crystal & space group & system & theory & remark & result & measured \\
\hline
Hf2ZnAl3 & R-3m & - & DFT-LDA & - & electronic density of states near the Fermi level (within about 0.2 eV) 0.426 states/eV per atom & - \\
CdPdAu6 & I4/mmm & at 4 GPa & rVV10 & doubtful & electronic density of states near the Fermi level (within about 0.2 eV) 0.320 states/eV per atom & - \\
Hf2CrN & P6_3/mmc & - & r2SCAN+rVV10 & not the ground state & electronic density of states near the Fermi level (within about 0.2 eV) 0.568 states/eV per atom; spin polarisation in the vicinity of the Fermi level 21.66 %; max. atomic spin moment m_s 3.018 μB & - \\
TaVSn2 & I4mm & pressurized to 1 GPa & HSE06 hybrid DFT & - & electronic density of states near the Fermi level (within about 0.2 eV) 0.636 states/eV per atom; mean Fermi velocity ⟨v_F⟩ 3.226 10⁵ m/s & - \\
CdSn3O4 & Amm2 & - & DFT-LDA & - & electronic density of states near the Fermi level (within about 0.2 eV) 0.085 states/eV per atom & - \\
Sr2Cu2CoO2S2 & I4/mmm & - & DFT (PBEsol) & - & electronic density of states near the Fermi level (within about 0.2 eV) 0.378 states/eV per atom; spin polarisation in the vicinity of the Fermi level -68.17 %; max. atomic spin moment m_s 1.588 μB & ordered moment 3.8 μB (for Co, 5 K, powder neutron diffraction) \\
Au3Sn2In & P-6m2 & - & HSE06 hybrid DFT & - & electronic density of states near the Fermi level (within about 0.2 eV) 0.304 states/eV per atom & - \\
Hf3ZrRh2 & P4/mmm & - & vdW-DF2 & - & electronic density of states near the Fermi level (within about 0.2 eV) 0.869 states/eV per atom & - \\